Simulation summary

r²SCAN predicts that La2ReO5N [Pc] has a formation energy of -2.67 eV/atom. Experiment gives Ag3CsS2 (C2/m) a volume of 24.09 Å³/atom (diffraction). HSEsol gives hexagonal Ag3CsS2 [P6_3/mmc, no. 194] a volume of 34.6 Å³/atom. r2SCAN+rVV10 predicts that tetragonal CaRbSb [P4/nmm, no. 129] has a volume of 40.3 Å³/atom. rev-vdW-DF2 predicts that rhombohedral CuP2Sn2 [R-3m, no. 166] has a volume of 20.2 Å³/atom. r²SCAN gives hexagonal AsLiPd [P6_3/mmc, no. 194] a theoretical band gap of 0.00 eV. r²SCAN gives tetragonal CoCs2F5 [I4mm, no. 107] a volume of 22.3 Å³/atom. HSEsol gives monoclinic thallium thiogallate [C2/c, no. 15] a formation energy of -0.72 eV/atom. PBE gives monoclinic AgF8Hg [C2/m, no. 12] a magnetic moment of 0.00 μB/atom.